DFT results

Formula  Space group  Case  Functional  Result  experimental value
ScInS3  C2/m  (100) surface  r2SCAN+rVV10  vacuum work function 5.69 eV  -
D024 ZrPd3  -  non-spin-polarized  r2SCAN meta-GGA  formation energy per atom -0.85 eV atom⁻¹  ZrPd3 (P63/mmc): formation enthalpy = -338 kJ/mol
RhPSe  P213  -  HSE06 hybrid DFT  calculated direct gap E_g^dir 2.11 eV  -
Cr47C48P  P-62m, #189  non-spin-polarized  r2SCAN meta-GGA  formation energy per atom 0.13 eV atom⁻¹  -
Mn2VGe  Fm-3m, #225  -  r2SCAN meta-GGA  density 6.98 g/cc; formation energy ΔE_cp relative to the most competing phases 0 meV per atom; cohesive energy E_c 4.00 eV atom⁻¹; DOS at E_F 0.25 per eV per atom  -
La2MgNbO6  P21/c, #14  Ni_i  r2SCAN meta-GGA  single-atom nickel binding energy in the host -3.41 eV; volume change on inserting one Ni atom 10.7 Å^3; change in total magnetization of the cell upon insertion of one Ni atom -2 μB  -
SnBr4  P21/c  -  a fit to the RPA's screening (on r2SCAN's bands)  range-separation parameter μ 1.16 Å⁻¹  -
Na3GeTaSi3O12  Ia-3  element: Si  r2SCAN-L  mean silicon-29 nuclear shielding constant 408 ppm; site-to-site variation in ²⁹Si isotropic magnetic shielding 0 ppm  -
Ge4SiS6  Cc, #9  -  HSE06 hybrid DFT  calculated direct gap E_g^dir 2.31 eV  -
Na3Mn(CO3)(PO4) (sodium manganese carbonophosphate)  P21/m, #11  -  r2SCAN+U+rVV10  density 3.05 g/cc; formation energy ΔE_cp relative to the most competing phases -14 meV per atom  density = 2.98 g/cm³ (sidorenkite, X-ray cell)
red lead (Pb3O4)  -  -  r2SCAN meta-GGA  cell volume per atom 18.8 Å³/atom  volume = 18.20 Å³/atom (293 K, diffraction)
ordered Hf0.5Ti1.5As  I4mm, #107  -  r2SCAN meta-GGA  r2SCAN adsorption energy of H relative to that of OH 1.40 eV  -